Computed values

- Be2TaVB2 (space group P-6m2, No. 187), W incorporated on the vanadium sublattice (W_V), 1/4 substitution: PBEsol lattice constant a 3.205 Å, lattice constant c 6.210 Å, mean distance from the doped site to its 12 nearest neighbours 2.379 Å, change in volume per atom 1.094 %
- CuPt-ordered In0.5Ga0.5Sb, Zn incorporated on the Ga sublattice (ZnGa), 1/7 substitution: PBEsol lattice constant a 4.441 Å, lattice constant c 21.97 Å, mean distance from the doped site to its 4 nearest neighbours 2.639 Å, change in volume per atom -1.166 %
- ZrGeO4 (space group Cmmm, No. 65): PBE lattice constant a 6.602 Å, lattice constant b 6.750 Å, lattice constant c 3.086 Å, density 5.503 g/cm³, mean distance to the nearest neighbour 1.963 Å, shortest distance between two atoms 1.917 Å
- InAl2N3 (space group Cm, No. 8), O incorporated on the N sublattice (ON) (site 2 of 6), 1/18 substitution: r2SCAN lattice constant a 12.07 Å, lattice constant b 3.224 Å, lattice constant c 7.726 Å, mean distance from the doped site to its 4 nearest neighbours 2.011 Å, change in volume per atom 0.311 %
- YB2C2 (space group C2/m, No. 12), N incorporated on the B sublattice (NB), 1/12 substitution: PBE lattice constant a 7.516 Å, lattice constant b 7.500 Å, lattice constant c 3.629 Å, mean distance from the doped site to its 3 nearest neighbours 1.538 Å, change in volume per atom -0.090 %
- GeSc2Te4 (space group I-4m2, No. 119): PBE lattice constant a 5.910 Å, lattice constant c 11.70 Å, density 5.468 g/cm³, mean distance to the nearest neighbour 2.910 Å, shortest distance between two atoms 2.883 Å
- ferroelectric orthorhombic HfO2: PBE lattice constant a 5.278 Å, lattice constant b 5.053 Å, lattice constant c 5.085 Å, density 10.31 g/cm³, mean distance to the nearest neighbour 2.065 Å, shortest distance between two atoms 2.036 Å [experiment: HfO2 (phase not stated): density 10.108 g/cm³ (X-ray diffraction)]
- TiMoN2 (space group P-3m1, No. 164): PBEsol lattice constant a 2.833 Å, lattice constant c 5.530 Å
- rhombohedral SbI3 (space group R-3, No. 148): r2SCAN+D3(BJ) lattice constant a 7.447 Å, lattice constant c 20.81 Å, density 5.009 g/cm³, mean distance to the nearest neighbour 3.001 Å, mean spacing of the layers 6.938 Å [experiment: a = 7.485, c = 20.93 Å (trigonal (red), AsI3 type, 298 K, X-ray powder diffraction), density 5.01 g/cm³ (trigonal, 298 K)]
- TiMoSe2Te2 (space group P3m1, No. 156), As incorporated on the Te sublattice (AsTe) (next to 3 Ti), 1/8 substitution: rev-vdW-DF2 lattice constant a 3.466 Å, lattice constant c 13.33 Å, mean distance from the doped site to its 3 nearest neighbours 2.641 Å, change in volume per atom -1.960 %
- AlVC2 (space group R3m, No. 160), Pb incorporated on the Al sublattice (Pb_Al), 1/7 substitution: PBEsol lattice constant a 3.278 Å, lattice constant c 15.49 Å, mean distance from the doped site to its 4 nearest neighbours 2.224 Å, change in volume per atom 2.997 %
- ordered In0.5Ga0.5P0.5As0.5 (space group R3m, No. 160), Te incorporated on the As sublattice (TeAs) (next to 4 Ga), 1/8 substitution: r2SCAN lattice constant a 4.130 Å, lattice constant c 40.48 Å, mean distance from the doped site to its 4 nearest neighbours 2.709 Å, change in volume per atom 2.643 %
- WMo (space group Cmme): PBEsol lattice constant a 3.141 Å, lattice constant b 4.448 Å, lattice constant c 8.900 Å, density 14.95 g/cm³, mean distance to the nearest neighbour 2.717 Å, shortest distance between two atoms 2.712 Å
- SiO2 (space group C2, No. 5), Ga incorporated on the Si sublattice (GaSi) (site 2 of 3), 1/8 substitution: PBEsol lattice constant a 7.720 Å, lattice constant b 12.25 Å, lattice constant c 4.989 Å, mean distance from the doped site to its 4 nearest neighbours 1.815 Å, change in volume per atom 2.989 %
- Zr2CS MAX phase: PBEsol lattice constant a 3.386 Å, lattice constant c 12.10 Å, density 6.262 g/cm³, mean distance to the nearest neighbour 2.394 Å, shortest distance between two atoms 2.307 Å [experiment: a = 3.396, c = 12.11 Å (diffraction), density 6.2 g/cm³]
- HfTaNbC3 (space group P3m1), Zr substituting for Nb, 1 in 4: PBE lattice constant a 3.218 Å, lattice constant c 7.886 Å, mean distance from the doped site to its 6 nearest neighbours 2.298 Å, change in volume per atom 1.117 %
- ordered Mg0.5Cd0.5Se (space group P3m1, No. 156): PBE lattice constant a 4.315 Å, lattice constant c 7.001 Å, density 4.334 g/cm³, mean distance to the nearest neighbour 2.620 Å, shortest distance between two atoms 2.604 Å
- RhPt (space group P4/mmm): PBE lattice constant a 2.762 Å, lattice constant c 3.888 Å, density 16.68 g/cm³, mean distance to the nearest neighbour 2.756 Å, shortest distance between two atoms 2.756 Å
- W (space group Im-3m): PBE lattice constant a 3.183 Å, density 18.94 g/cm³, mean distance to the nearest neighbour 2.756 Å, mean distance from W to its 8 nearest neighbours 2.756 Å [experiment: a = 3.165 Å (powder, X-ray diffraction standard value), density 19.3 g/cm³ (cubic)]
- MgHg2SeTe2 (space group P3m1), Ag substituting for Hg (next to 3 Se and 1 Te), 12.5% Ag: r2SCAN lattice constant a 4.502 Å, lattice constant c 11.04 Å, mean distance from the doped site to its 4 nearest neighbours 2.694 Å, change in volume per atom -1.443 %
- Ge3F8 (space group P21/c, No. 14), P incorporated on the Ge sublattice (PGe) (6-fold site), P doping level: 8.33%: r2SCAN+rVV10 lattice constant a 4.848 Å, lattice constant b 5.029 Å, lattice constant c 12.64 Å, mean distance from the doped site to its 6 nearest neighbours 1.620 Å, change in volume per atom 1.428 %
- TiTaSi4 (space group P-1, No. 2), Ni incorporated on the Si sublattice (NiSi) (next to 4 Si, 3 Ta and 1 Ti), 1/24 substitution: PBE lattice constant a 3.549 Å, lattice constant b 7.085 Å, lattice constant c 7.183 Å, mean distance from the doped site to its 8 nearest neighbours 2.585 Å, change in volume per atom -1.082 %
- MgCd3Zn2S6 (space group P1): PBE lattice constant a 4.041 Å, lattice constant b 6.615 Å, lattice constant c 10.74 Å
- AlTaO4, slab model of the (001) surface, thickness t ≈ 10 Å: PBEsol lattice constant a 4.537 Å, lattice constant b 5.466 Å, mean distance to the nearest neighbour 1.870 Å, height between the outermost atoms 8.983 Å
- CsMn2P2 (space group I4/mmm, No. 139): PBE lattice constant a 3.818 Å, lattice constant c 14.81 Å, density 4.687 g/cm³, mean distance to the nearest neighbour 2.554 Å, shortest distance between two atoms 2.280 Å [experiment: a = 4.095, c = 14.204 Å (298 K, X-ray powder diffraction)]
- WSSe (space group Cm, No. 8): PBE+D3(BJ) lattice constant a 12.68 Å, lattice constant b 3.220 Å, lattice constant c 5.572 Å, density 8.722 g/cm³, mean distance to the nearest neighbour 2.447 Å, β of the conventional cell 99.17 °
- NbW2MoSe8 (space group Pmm2, No. 25): PBE+D3(BJ) lattice constant a 3.315 Å, lattice constant b 12.62 Å, lattice constant c 5.741 Å
- ordered In0.5Ga0.5Se0.75Te0.25 (space group P3m1, No. 156), S incorporated on the Se sublattice (SSe) (site 1 of 3), 1/12 substitution: PBE+D3(BJ) lattice constant a 3.969 Å, lattice constant c 16.33 Å, mean distance from the doped site to its 3 nearest neighbours 2.544 Å, change in volume per atom -0.657 %
- InGa2P3 (space group P63mc, No. 186): r2SCAN lattice constant a 3.946 Å, lattice constant c 19.61 Å
- HfGe2Si3N8 (space group C2, No. 5): r2SCAN lattice constant a 9.548 Å, lattice constant b 6.637 Å, lattice constant c 6.537 Å
- ScTiN2 (space group P3m1, No. 156): PBEsol lattice constant a 3.058 Å, lattice constant c 15.02 Å
- YSc2AlN4 (space group C2): PBEsol lattice constant a 6.325 Å, lattice constant b 12.64 Å, lattice constant c 5.537 Å, β of the conventional cell 124.7 °